DFT results

molybdenum oxytetrafluoride [P2_1] by r²SCAN+D4 → mean atomic volume 14 Å3/atom [experimental value: MoOF4 (P21/c): volume 15.25 Å³/atom (diffraction)]
LaY4Co4 [P-3m1] by DFT (PBEsol) → mean atomic volume 23 Å3/atom
KLiGa2As2 [P-6m2] by r2SCAN meta-GGA → mean atomic volume 22 Å3/atom
double perovskite NaBa2ReO6 by r2SCAN meta-GGA → mean atomic volume 14 Å3/atom [experimental value: volume 14.18 Å³/atom (diffraction)]
potassium stannate [Pnma] by r2SCAN meta-GGA → mean atomic volume 17 Å3/atom [experimental value: volume 17.66 Å³/atom (diffraction)]
Cs2MgH4 [Pnma] by r²SCAN+rVV10 → mean atomic volume 24 Å3/atom [experimental value: volume 23.59 Å³/atom (diffraction)]
Fr2Ba2AsP [P4mm] by r²SCAN+rVV10 → mean atomic volume 44 Å3/atom
strontium triarsenide [C2/m] by r²SCAN+rVV10 → mean atomic volume 25 Å3/atom
Ti2AlN [P63/mmc] by r²SCAN+rVV10 → mean atomic volume 13 Å3/atom
Ni4PtGaP [P4/mmm] by r2SCAN meta-GGA → mean atomic volume 12 Å3/atom
Be7NbO9F [P2] by r2SCAN meta-GGA → mean atomic volume 8 Å3/atom
Cu2Au [Pnma] by r2SCAN meta-GGA → mean atomic volume 14 Å3/atom
Sr5Tl4I2 [I4/mmm] by r²SCAN+rVV10 → mean atomic volume 34 Å3/atom
MgHgCd [Pnma] by r2SCAN meta-GGA → mean atomic volume 21 Å3/atom
Li2La2Ge2I3 [P-3m1] by r²SCAN+rVV10 → mean atomic volume 28 Å3/atom
Ca4MgRh6Sb6 [Im-3m] by r2SCAN meta-GGA → mean atomic volume 21 Å3/atom
Li2Rh6B3 [P-6m2] by r2SCAN meta-GGA → mean atomic volume 11 Å3/atom
tantalum tetratelluride [P4/mcc] by r2SCAN meta-GGA → mean atomic volume 30 Å3/atom [experimental value: TaTe4 (P4cc): volume 28.89 Å³/atom (diffraction)]
BaBeCl4 [I-4] by r²SCAN+rVV10 → mean atomic volume 23 Å3/atom
Sr3PdGa5 [P-62m] by r2SCAN meta-GGA → mean atomic volume 25 Å3/atom
Sc2Rh5GeB2 [P4/mbm] by r2SCAN meta-GGA → mean atomic volume 13 Å3/atom
Co3Si7 [Im-3m], NM calculation by r2SCAN meta-GGA → mean atomic volume 12 Å3/atom
Na2CrSe2 [Ibam] by r²SCAN+rVV10 → mean atomic volume 24 Å3/atom
LiLaGeS4 [Ama2] by r²SCAN+rVV10 → mean atomic volume 22 Å3/atom
Li3LaO3 [P6_3/mmc] by HSE06 hybrid DFT → mean atomic volume 14 Å3/atom
strontium iodide [Pnma] by r²SCAN+rVV10 → mean atomic volume 38 Å3/atom [experimental value: volume 42.38 Å³/atom (diffraction)]
LiAcSb2Se [Cm] by r²SCAN+rVV10 → mean atomic volume 27 Å3/atom
cesium borohydride [F-43m] by r2SCAN meta-GGA → mean atomic volume 16 Å3/atom
NbFeSi [Pnma] by r2SCAN meta-GGA → mean atomic volume 14 Å3/atom
LuSe2S [Cmcm] by vdW-DF3-opt2 → mean atomic volume 21 Å3/atom
Pt2Se5Br4 [P2/m] by r²SCAN+D4 → mean atomic volume 26 Å3/atom
TiNbIn [P6_3/mmc] by r2SCAN meta-GGA → mean atomic volume 18 Å3/atom